Task: estimate the rigid-ion Morse (force field) result for the (11-20) surface of MgZn2O3 (space group P3m1) (9.7 Å film).
Answer: specific surface energy 1.28 J/m²

Task: estimate the DFT-PBE result for Sn2Ge4Se3Te3 (space group Cm) (remark: doubtful: it includes the strain energy of another functional's geometry).
Answer: ΔH_f -0.19 eV atom⁻¹

Task: estimate the DFT-PBEsol result for ordered Pb5Zn0.5Cd0.5Te6 (space group C2/m, monoclinic) (remark: doubtful: the cell and its end members may not have kept one structure).
Answer: alloy formation enthalpy from the C2/m parent compounds Pb5ZnTe6 and Pb5CdTe6 0.362 meV per atom

Q: What does revPBE+D3(BJ) give for the AlN (10-10) surface (16.2 Å thick layer)?
A: The CBM depth below vacuum is 2.64 eV.
When AlN (wurtzite, P63mc) is measured, the electron affinity is 1.9 eV (298 K).

Task: estimate the DFT (r2SCAN) result for Ga substituting for Al (next to 4 Cu and 4 Ir) in IrCoCuAl3 (space group P4mm) (1 in 12).
Answer: energy of substitution 0.87 eV

Task: estimate the DFT (r2SCAN) result for the point defect Au_Pt (next to 3 Ge, 4 Pd and 3 Si) in ordered PtPdGe0.5Si1.5 (space group Pm, monoclinic) (12.5% Au-doped).
Answer: density of states within about 0.4 eV of the Fermi energy 0.266 states/eV per atom

Task: estimate the WC result for B2 ZrRu (space group Pm-3m).
Answer: density of states within about 0.4 eV of the Fermi energy 0.371 states/eV per atom

Task: estimate the RPBE result for the point defect In_Mg in MgMnTe2 (space group P-4m2, tetragonal) (1 of 8 replaced) (remark: doubtful).
Answer: net spin magnetisation per cell 0.486 μ_B and largest single-site spin moment (m_max) 4.554 μ_B

Q: What does RPBE give for the (11-20) surface of GaAlN2 (space group P3m1) (4.8 Å film)?
A: The CBM depth below vacuum is 3.71 eV.

Task: estimate the DFT-PBE result for the (11-20) surface of InGaPSb (space group P3m1) (4.3 Å film).
Answer: ionization potential (IP) 5.23 eV

Task: estimate the DFT-PBE result for a sheet of ZrPtSe4.
Answer: CBM depth below vacuum 4.84 eV

Task: estimate the optB88-vdW result for TaWTe4 (space group P-6m2).
Answer: K_0 37 GPa

Task: estimate the r2SCAN+rVV10 result for the point defect V_C[0] (site 1 of 2) in graphite (C) (space group P6_3/mmc, hexagonal) (48-atom supercell, elemental reference states) (remark: doubtful: it includes the strain energy of another functional's geometry).
Answer: energy of formation 8.40 eV

Q: What does PBE+D3(BJ) give for BiSbSe2Te (space group R3m, rhombohedral)?
A: The m_h* (harmonic average over directions) is 0.125 mₑ.

Q: What does DFT-PBEsol give for Al substituting for Hg (8-fold site) in Li4MgHg2Ge (space group R3m) (1 in 8)?
A: The density of states within about 0.4 eV of the Fermi energy is 0.239 states/eV per atom.

Task: estimate the PET-OMat-S+D3(BJ) (machine-learned potential) result for the point defect V_N[0] (site 6 of 6) in ordered Ga0.5Al1.5BN3 (space group Cm, monoclinic) (36-atom supercell, elemental reference states).
Answer: energy of formation 4.63 eV

Task: estimate the r2SCAN+D3(BJ) result for gamma-InSe (remark: doubtful: it includes the strain energy of another functional's geometry).
Answer: ΔH_f -0.67 eV atom⁻¹
Measurements on it find a formation enthalpy of -118 kJ/mol (rhombohedral, 298 K).

Q: What does DFT (r2SCAN) give for the Ga2AlAs3 (100) surface (space group Imm2, orthorhombic) (8.0 Å thick layer)?
A: The ionization potential (IP) is 5.37 eV.

Task: estimate the DFT-PBEsol result for L10 NiPt.
Answer: mean atomic volume 12.8 Å^3/atom

Q: What does DFT-PBE give for TlSbPBr (space group R3m)?
A: The density of states within about 0.4 eV of the Fermi energy is 0.124 states/eV per atom.

Task: estimate the PET-MAD-S 1.6 (machine-learned potential) result for the point defect Vac_Ti[0] in TiVRuC (space group P-3m1, trigonal) (32-atom supercell, elemental reference states).
Answer: energy of formation 5.15 eV

Task: estimate the DFT (r2SCAN) result for Ge substituting for P in Al2NP (space group R3m) (7.69% Ge).
Answer: largest single-site spin moment (m_max) 0.154 μ_B

Q: What does DFT-PBEsol give for the point defect Al_Si in HfSiC2 (space group R3m, rhombohedral) (1 of 7 replaced)?
A: The lattice parameter a is 3.304 angstrom, the lattice constant c is 16.62 angstrom, the average nearest-neighbor distance at the 4-coordinate dopant site is 2.103 angstrom and the change in cell volume per atom is 1.015 %.

Q: What does HSE06@PBE give for NaBiS2 (space group Fdd2, orthorhombic)?
A: The calculated direct gap E_g,dir is 1.746 eV.
In the lab, NaBiS2 (alloy, Fm-3m) shows a band gap of 1.4 eV (nanostructure, optical absorption).

Task: estimate the DFT-PBE result for the AgSbSeTe (11-20) surface (space group P3m1, trigonal) (6.4 Å thick layer).
Answer: average distance from each atom to its closest neighbor 2.677 angstrom, distance between the top and bottom atomic planes of the slab 4.545 angstrom and min. internuclear distance 2.565 angstrom

Q: What does DFT-PBE give for the point defect Sn_Si in C54 TiSi2 (space group Fddd, orthorhombic) (25% Sn doping, -3% biaxial strain in the (010) plane)?
A: The lattice parameter a is 4.663 angstrom, the b is 8.302 angstrom, the lattice constant c is 9.113 angstrom, the average nearest-neighbor distance at the 10-coordinate dopant site is 2.745 angstrom and the change in cell volume per atom is 9.596 %.

Q: What does PET-OMat-S (machine-learned potential) give for CuPt3Al12 (space group Im-3m, cubic)?
A: The ΔH_f is -0.36 eV atom⁻¹.

Q: What does DFT (LDA) give for the HfO2 (010) surface (space group P2_12_12, orthorhombic) (7.7 Å thick layer)?
A: The ionization potential (IP) is 4.14 eV.

Task: estimate the DFT (r2SCAN) result for the point defect V_C[0] in TiHfCN (space group R3m, rhombohedral) (calculated in a cell of 28 atoms).
Answer: average displacement of first-nearest-neighbor atoms away from the defect site 0.103 angstrom and maximum host-atom displacement Δr_max 0.138 angstrom

Task: estimate the revPBE result for the Mg2CdO3 (010) surface (space group Immm, orthorhombic) (6.7 Å thick layer).
Answer: CBM depth below vacuum 2.86 eV

Q: What does DFT-PBEsol give for the rutile GeO2 (100) surface (11.1 Å thick layer)?
A: The ionization potential (IP) is 8.34 eV.

Task: estimate the mBJ result for O substituting for N (4-fold site) in AlB2N3 (space group Imm2) (1 in 15).
Answer: calculated largest energy gap near the Fermi level 4.329 eV and calculated energy separation between the highest filled and lowest empty states 0.000 eV